1. ScBiRu2O6 in R3: HSE06 magnetic moment 0.20 μB/atom
2. In6GaTe6Se in R3m: PET-MAD-S 1.6 (machine-learned potential) shear modulus (Hill average) 17.09 GPa, Young's modulus (Hill average) 44.58 GPa, elastic constant C11 61.88 GPa, elastic constant C12 26.98 GPa, elastic constant C13 27.26 GPa, elastic constant C33 55.14 GPa
3. Li2NbBiO6 in R-3, +1.5% uniaxial strain along [0001]: PBEsol lattice constant a 5.186 Å, lattice constant c 14.53 Å, density 6.062 g/cm³, mean distance to the nearest neighbour 1.976 Å, shortest distance from Bi to its first shell of neighbours 2.115 Å, longest distance from Bi to its first shell of neighbours 2.115 Å
4. Na3Ag2 in P4/mmm: PBE density of states within about 0.2 eV of the Fermi level 0.286 states/eV per atom
5. TiNbO4 in Cmmm, +3% uniaxial strain along [001]: PET-OMat-S (machine-learned potential) energy relative to the unstrained cell 8.377 meV/atom, uniaxial stress, positive in tension 7.249 GPa
6. AuScZn2 in Fm-3m: PBEsol lowest optical phonon at the zone centre (negative if imaginary) 115.8 cm⁻¹
7. TaMoCo4Ni2 in Amm2: EAM (force field) shear modulus (Hill average) 46.13 GPa, Young's modulus (Hill average) 125.2 GPa, Poisson's ratio (Hill average) 0.357, longitudinal speed of sound in a polycrystal 4.386 km/s, transverse speed of sound in a polycrystal 2.070 km/s, elastic Debye temperature 301.7 K
8. SnC3O8 in C2: SevenNet-l3i5+D3(BJ) (machine-learned potential) bulk modulus 96 GPa
9. L12 Fe3Ga in Pm-3m, -2.4% uniaxial strain along [001]: PET-OMat-S (machine-learned potential) energy relative to the unstrained cell 1.014 meV/atom, uniaxial stress, positive in tension -1.095 GPa
10. InGaO3 in R3c, +0.8% uniaxial strain along [11-20]: PBEsol (remark: without LO-TO splitting) highest zone-center phonon 629 cm-1
11. SnGeSe2 in Pmn21: PBE hole mass (harmonic mean over directions) 0.221 m_e
12. TiVSi2 in Immm: MACE-MPA-0 (machine-learned potential) volume 13.7 Å³/atom
13. InGaSe3 in P63/mmc: PBE shear modulus (Hill average) 16.09 GPa, Young's modulus (Hill average) 43.87 GPa, elastic constant C11 73.97 GPa, elastic constant C12 59.22 GPa, elastic constant C13 29.86 GPa, elastic constant C33 96.80 GPa
14. CdHgZnS3 in P3m1: GW (G0W0@PBEsol) computed band gap 1.01 eV
15. Sr2ZrNbO6 in C2/m: PBE density of states within about 0.2 eV of the Fermi level 0.239 states/eV per atom
16. indium antimonide, +1% uniaxial strain along [111]: PBE+D3 volume 36.2 Å³/atom [expt.: unstrained InSb (F-43m): volume = 34.12 Å³/atom (diffraction)]
17. θ-tantalum nitride in P-6m2: PBEsol volume 10.6 Å³/atom [expt.: volume = 10.78 Å³/atom (diffraction)]
18. SnSiGe2 in R-3m, +2.25% biaxial strain in the (0001) plane: PBE lattice constant a 4.242 Å, lattice constant c 41.15 Å, density 4.539 g/cm³, mean distance to the nearest neighbour 2.533 Å, shortest distance from Ge to its first shell of neighbours 2.444 Å, longest distance from Ge to its first shell of neighbours 2.677 Å
19. Pt2NiCuAl5 in P3m1, +1.5% uniaxial strain along [0001], other dimensions held: PBEsol computed band gap 0.00 eV
20. HgCdS2 in P4/mmm: PBEsol density 7.795 g/cm³, mean distance to the nearest neighbour 2.718 Å, lattice constant a 3.843 Å, lattice constant c 5.439 Å, mean distance from the Cd site to its 6 nearest neighbours 2.718 Å
21. AuTlTe2 in I-4m2: PBE+SOC computed band gap 0.00 eV
22. TaPbSe2 in P-6m2, +6.75% shear strain between [0001] and [1-100]: PBE density of states within about 0.2 eV of the Fermi level 0.447 states/eV per atom, mean Fermi velocity 4.851 10⁵ m/s, energy relative to the unstrained cell 2.460 meV/atom, shear stress 0.472 GPa
23. Ti2YScO6 in P3m1: PBE density of states within about 0.2 eV of the Fermi level 0.246 states/eV per atom
24. InAlPAs in P3m1: GW (G0W0@PBE) computed smallest direct gap 1.971 eV
25. Ir3Ge7 in Im-3m, +1% uniaxial strain along [001]: LAK computed band gap 0.00 eV [expt.: unstrained Ir3Ge7 (Im-3m): band gap = 0 eV (a metal, no gap)]
26. Hg2BiBr in R3m, on the lattice of Hg2BiCl: PBE computed band gap 0.00 eV
27. copper(II) iodide, nanosheet: PBE density of states within about 0.2 eV of the Fermi level 1.270 states/eV per atom
28. BiSbSeTe2, nanosheet: PW91 electron affinity 4.57 eV
29. Cd4N6ICl in C2: PET-OMat-S (machine-learned potential) (remark: doubtful: it relaxed to a cell whose proportions differ from the given one's by over 8%; without LO-TO splitting) highest zone-center phonon 962 cm-1
30. HfRu2TiO8 in P4mm: mBJ (remark: doubtful) hole mass (harmonic mean over directions) 4.913 m_e
31. Fe2PtNi in Cmmm, -3% biaxial strain in the (010) plane: MACE-MPA-0 (machine-learned potential) energy relative to the unstrained cell 18.25 meV/atom, mean in-plane stress, positive in tension -8.325 GPa
32. LiBGeO4 in I-4: r2SCAN+D3(BJ) electron effective mass 0.58 m_e